Simulation summary

Within r²SCAN, Mg3Ni4O8 in R-3m, No. 166 is found to have an energy of formation of -1.9 eV per atom.
Within r²SCAN, CaFe4Sb12 skutterudite is found to have a net moment of 0.0 μB per atom.
Be2SiC2 in P63mc was studied in GGA-PBE, where its energy of formation equals -0.1 eV per atom.
LiAl2 in Fd-3m was studied in r²SCAN, where its density equals 1.84 g/cm³, its cohesive energy equals 2.96 eV/atom and its states at Fermi level equals 0.37 per eV per atom.
Within r²SCAN, CsPb in P42/nnm, No. 134 is found to have an energy of formation of -0.2 eV per atom.
When Na2O2 (P-62m) is measured, the volume is 12.48 Å³/atom (diffraction). Na2O2 in Cmce, No. 64 was studied in GGA-PBE, where its volume equals 13 Å³ per atom.
Within r²SCAN, Sr3La2Ge3 in P63/mcm, No. 193 is found to have a density of 4.80 g/cm³, an energy above competing phases of 75 meV/atom, a cohesive energy of 3.83 eV/atom and a states at Fermi level of 0.11 per eV per atom.
Zr5CuGe3 in P63/mcm was studied in r²SCAN, where its net moment equals 0.0 μB per atom.
Within r²SCAN+rVV10, CaNb2N4 in P2/c, No. 13 is found to have a net moment of 0.0 μB per atom.
Within r²SCAN+U, OsVF8 in P2/c, No. 13 (remark: the magnetic order is undecided) is found to have a largest atomic moment of 1.17 μB, a magnetisation of 0.00 T, a size of the spin polarisation at Fermi level of 0.0 % and a lead of parallel spins over the best other order of -116 meV per magnetic atom.
Within r²SCAN+U, Li3Mn4O8 in P2, No. 3 is found to have a volume of 9 Å³ per atom.
ZrTiNi6 in P63/mmc was studied in r²SCAN, where its net moment equals 0.0 μB per atom.
Within GGA-PBE, Ti2PS in P63/mmc, No. 194 is found to have a shear modulus of 79.2 GPa and a Young's modulus of 197 GPa.
Within r²SCAN, Y2CoRu3 in R-3m is found to have a density of 8.71 g/cm³, an energy above competing phases of 12 meV/atom, a cohesive energy of 5.57 eV/atom and a states at Fermi level of 0.67 per eV per atom.
Rb2VNF5 in I4/mmm, No. 139 was studied in r²SCAN+U, where its volume equals 19 Å³ per atom.
Within r²SCAN, MoRhSi in Pnma, No. 62 is found to have a volume of 14 Å³ per atom.